Formula & Symmetry & System & Functional & Result & measured \\
\hline
cesium calcium tin chloride Cs5Ca2Sn2Cl13 & I4mm & - & HSE06 & computed smallest direct band-gap energy E_g,dir 1.59 eV & - \\
fourfold-coordinated vacancy adjacent to one Mg dopant in polar HfO2 at Δμ(O) = −4.5 eV & - & - & r²SCAN (Freysoldt) & thermal depth of the first trapped electron 1.71 eV; optical ionization energy of the first trapped electron 2.83 eV; effective correlation energy U_eff 0.350 eV; BE 1.21 eV & - \\
complex of NV⁻ and two Si impurities (one side, one back) in diamond at an applied strain of (−1.4, +0.4, +1)% & - & - & PBE (216 sites) & axial zero-field splitting 2259 MHz; rhombic ZFS parameter 365 MHz; C-13 Fermi contact constant A_FC at C1 186 MHz & - \\
La-Ru-In compound La3RuIn & Pm-3m & - & r²SCAN & density 6.46 g cm⁻³; decomposition energy (negative if stable) 81 meV atom⁻¹; cohesive energy (E_coh) 4.52 eV atom⁻¹; total density of states (TDOS) at E_F 0.88 per eV per atom & - \\
samarium iridium silicide SmIr2Si2 & I4/mmm & - & r²SCAN & E_form -1.17 eV atom⁻¹ & - \\
barium lanthanum zinc oxide BaLa2ZnO5 & I4/mcm & - & HSE06 & computed VBM–CBM gap 4.66 eV & optical gap 4.7 eV (roughly, from a Tauc plot for an indirect gap, at an unstated temperature, by diffuse reflectance, on a powder) \\
NaHf4OsBi2 & I4/mcm & - & r²SCAN & E_form -0.31 eV atom⁻¹ & - \\
NV⁻ in 3C-SiC with back Sn, 1.9% ¹³C and 2.7% ²⁹Si & - & - & r²SCAN hyperfine tensors in a cluster-correlation expansion & inhomogeneous dephasing time T_2* 0.608 µs; T_2,echo 1.57 ms & - \\
LiLaSb2 & P4/nmm & (102) surface & RPBE & dissociative adsorption barrier of gas-phase NH3 (RPBE) 0.54 eV; dissociation barrier of adsorbed NH3 (RPBE) 1.15 eV; RPBE transition-state energy for NH3 dissociation 0.54 eV; RPBE E_ads(NH3, molecular) -0.62 eV; DFT-RPBE energy of side-by-side NH3 dissociation products -0.09 eV & - \\
Zr2Tl2N & P-3m1 & - & r²SCAN+rVV10 & density 10.55 g cm⁻³; cohesive energy (E_coh) 5.08 eV atom⁻¹; total density of states (TDOS) at E_F 0.531 per eV per atom & - \\
strontium rhodium germanide Sr2Rh3Ge & R-3m & - & r²SCAN & cell volume per atom 19.0 Å³ per atom & - \\
U2SiAs & C2/m & - & r²SCAN & E_form -0.77 eV atom⁻¹ & - \\
−2% strained Pt(111) at 180 °C & - & - & RPBE energies in a Boltzmann average over cells with 0 to 3 CO & fractional surface coverage (θ) of CO 0.25 ML & - \\
La-Ru-Tl compound La2RuTl & P4/mmm & (1 0 2) slab & r²SCAN+rVV10 & surface energy σ 1.00 J m-2 & - \\
layered LiRhO2 & - & - & r²SCAN+rVV10 & density 6.35 g cm⁻³; decomposition energy (negative if stable) -15 meV atom⁻¹; cohesive energy (E_coh) 4.74 eV atom⁻¹ & - \\
SrCa2SnO & P4/mmm & - & r²SCAN & E_form -1.74 eV atom⁻¹ & - \\